Computed values

In experiments on unstrained CuY2KS4 (Cmcm), the volume is 22.50 Å³/atom (diffraction).
Q: What does PET-OMAD-S+D3(BJ) (machine-learned potential) give for CuY2KS4 in Cmcm, No. 63 ((001)-plane biaxial strain: -1%)?
A: The volume is 20.7 Å³ per atom.

In the lab, ScN (Fm-3m) shows a band gap of 0.9 eV.
Task: estimate the r2SCAN+rVV10 result for h-ScN in P63/mmc.
Answer: computed band gap 0.79 eV

Task: estimate the DFT (PBEsol) result for Ti4C3N in Pm-3m, No. 221 ((001)-plane biaxial strain: +0.8%).
Answer: density 5.085 g/cm³, mean distance to the nearest neighbour 2.128 Å, shortest distance from N to its first shell of neighbours 2.128 Å, longest distance from N to its first shell of neighbours 2.152 Å and strain normal to the (001) plane -0.346 %

Task: estimate the r2SCAN meta-GGA result for ZrHfPb2O6 in P4/mmm, No. 123.
Answer: formation energy -2.69 eV per atom